Calculated properties

Formula  Symmetry  Case  Functional  Remark  Result  experiment
monoclinic ZnGa6SiN8  Pm  at 3 GPa  GGA-PBEsol  -  cell parameter a 5.476 Å; b-axis length 3.124 Å; lattice parameter c 10.23 Å; calculated density 5.918 g cm⁻³; mean NN distance 1.875 Å; shortest bond length from N to its first coordination sphere 1.714 Å  -
trigonal ordered GaTe0.25Se0.25S0.5  P3m1  -  PBE+D3(BJ)  -  cell parameter a 3.775 Å; lattice parameter c 15.83 Å; calculated density 4.672 g cm⁻³; mean NN distance 2.450 Å; shortest bond length from Se to its first coordination sphere 2.483 Å; longest center-to-vertex distance in the Se coordination polyhedron 2.483 Å  -
orthorhombic SnPb3Se4  Cmmm  -0.75% biaxial strain in the (001) plane  GGA-PBE  -  cell parameter a 8.665 Å; b-axis length 12.24 Å; lattice parameter c 4.386 Å; calculated density 7.541 g cm⁻³; mean NN distance 3.049 Å; shortest bond length from Se to its first coordination sphere 3.025 Å  -
trigonal In4GaAlN6  P3m1  -  GGA-PBEsol  -  cell parameter a 3.400 Å; lattice parameter c 16.70 Å; calculated density 6.358 g cm⁻³; mean NN distance 2.031 Å  -
2-MnP4  P-1  -  GGA-PBEsol  -  cell parameter a 5.060 Å; b-axis length 5.770 Å; lattice parameter c 5.804 Å; calculated density 4.193 g cm⁻³; mean NN distance 2.198 Å  a = 5.861, b = 5.104, c = 5.836 Å (diffraction, on the paper's own axes), density 4.065 g/cm³ (triclinic 2-layer (2L), 298 K, X-ray density)
monoclinic Na2H2PCl  Pm  -  GGA-PBE  -  cell parameter a 3.960 Å; b-axis length 3.580 Å; lattice parameter c 7.928 Å; calculated density 1.693 g cm⁻³; mean NN distance 2.114 Å; conventional unit cell angle β 92.92 degrees  -
tetragonal NbW2  I4/mmm  -  GGA-PBE  -  cell parameter a 3.215 Å; lattice parameter c 9.693 Å; calculated density 15.27 g cm⁻³; mean NN distance 2.770 Å; shortest bond length from W to its first coordination sphere 2.751 Å; longest center-to-vertex distance in the W coordination polyhedron 2.808 Å  -
monoclinic Ti5NbN6  C2/m  -3% biaxial strain in the (001) plane  GGA-PBEsol  -  cell parameter a 9.638 Å; b-axis length 2.905 Å; lattice parameter c 8.509 Å; calculated density 6.316 g cm⁻³; mean NN distance 2.061 Å; shortest bond length from Nb to its first coordination sphere 2.134 Å  -
BaW6O18  P6mm  -1.5% biaxial strain in the (0001) plane  GGA-PBEsol  -  cell parameter a 7.305 Å; lattice parameter c 7.635 Å; calculated density 7.193 g cm⁻³; mean NN distance 1.933 Å; shortest bond length from O to its first coordination sphere 1.883 Å; longest center-to-vertex distance in the O coordination polyhedron 1.924 Å  -
CsCl-type NiAl  -  at 1.5 GPa  r2SCAN meta-GGA  -  cell parameter a 2.855 Å; calculated density 6.114 g cm⁻³; mean NN distance 2.472 Å; shortest bond length from Al to its first coordination sphere 2.472 Å; longest center-to-vertex distance in the Al coordination polyhedron 2.472 Å; relative volume variation -0.828 %  NiAl (B2, Pm-3m) at ambient pressure: a = 2.88 Å (kappa-iii precipitate in cast nickel-aluminium bronze); NiAl (Pm-3m) at ambient pressure: density 5.9 g/cm³ (298 K)
SrPbRu2O6  I-42m  -  GGA-PBEsol  -  cell parameter a 5.495 Å; lattice parameter c 7.940 Å; calculated density 8.215 g cm⁻³; mean NN distance 2.090 Å; shortest bond length from O to its first coordination sphere 1.981 Å; longest center-to-vertex distance in the O coordination polyhedron 1.985 Å  -
ordered AsSeBr0.25Cl0.25I0.5  -  isolated sheet, +1.5% uniaxial strain along a shortest lattice vector  GGA-PBEsol  -  cell parameter a 3.875 Å; b-axis length 9.738 Å; mean NN distance 2.557 Å; thickness between the outermost atoms 6.959 Å; shortest bond length from Se to its first coordination sphere 2.417 Å; longest center-to-vertex distance in the Se coordination polyhedron 2.658 Å  -
rhombohedral ZrTi6N7  R-3m  at 10 GPa  GGA-PBE  -  cell parameter a 3.007 Å; lattice parameter c 51.60 Å; calculated density 5.876 g cm⁻³; mean NN distance 2.115 Å; shortest bond length from N to its first coordination sphere 2.097 Å; longest center-to-vertex distance in the N coordination polyhedron 2.235 Å  -
orthorhombic ordered Ga1.5Al0.5BN3  Amm2  at 2 GPa  rev-vdW-DF2  -  cell parameter a 6.276 Å; b-axis length 2.889 Å; lattice parameter c 15.75 Å; calculated density 3.975 g cm⁻³; mean NN distance 1.634 Å; shortest bond length from Al to its first coordination sphere 1.767 Å  -
cubic Ca3AsBi  Pm-3m  -  GGA-PBEsol  -  cell parameter a 5.449 Å; calculated density 4.147 g cm⁻³; mean NN distance 2.950 Å  -
orthorhombic WTiO4  Cmmm  -2% uniaxial strain along [100]  GGA-PBE  -  cell parameter a 6.551 Å; b-axis length 6.911 Å; lattice parameter c 2.905 Å; calculated density 7.466 g cm⁻³; mean NN distance 1.977 Å; shortest bond length from Ti to its first coordination sphere 1.966 Å  -
tetragonal BaRhAgAs2  I-4m2  -1.5% biaxial strain in the (001) plane  GGA-PBE  -  cell parameter a 4.363 Å; lattice parameter c 12.02 Å; calculated density 7.225 g cm⁻³; mean NN distance 2.756 Å; shortest bond length from As to its first coordination sphere 2.571 Å; longest center-to-vertex distance in the As coordination polyhedron 2.571 Å  -
FeSe  -  sheet  GGA-PBE  doubtful  cell parameter a 3.682 Å; mean NN distance 2.301 Å; thickness between the outermost atoms 2.761 Å; shortest bond length from Se to its first coordination sphere 2.301 Å; longest center-to-vertex distance in the Se coordination polyhedron 2.301 Å  -
MgZn3O4  P-4m2  +4.5% uniaxial strain along [110]  GGA-PBEsol  -  cell parameter a 3.277 Å; lattice parameter c 8.846 Å; calculated density 4.980 g cm⁻³; mean NN distance 1.976 Å; shortest bond length from O to its first coordination sphere 1.974 Å; longest center-to-vertex distance in the O coordination polyhedron 1.980 Å  -
PrMnB3C  Pbam  -  GGA-PBE  -  cell parameter a 5.886 Å; b-axis length 11.31 Å; lattice parameter c 3.628 Å  -
monoclinic MnNiB2P2  Pm  -1.2% biaxial strain in the (010) plane  GGA-PBEsol  -  cell parameter a 4.436 Å; b-axis length 3.043 Å; lattice parameter c 4.911 Å; calculated density 5.223 g cm⁻³; mean NN distance 1.999 Å; shortest bond length from P to its first coordination sphere 1.936 Å  -
Sn2Si3Ge5  I-4m2  -  GGA-PBEsol  -  cell parameter a 4.067 Å; lattice parameter c 28.93 Å; calculated density 4.752 g cm⁻³; mean NN distance 2.463 Å  -
rhombohedral PbLaFe2O6  R32  -  GGA-PBEsol  -  cell parameter a 5.406 Å; lattice parameter c 13.18 Å; calculated density 8.270 g cm⁻³; mean NN distance 2.043 Å  -
TiTaWMo  Cmm2  +0.8% biaxial strain in the (010) plane  DFT-LDA  -  cell parameter a 3.192 Å; b-axis length 4.480 Å; lattice parameter c 8.831 Å; calculated density 13.37 g cm⁻³; mean NN distance 2.698 Å; shortest bond length from Ta to its first coordination sphere 2.751 Å  -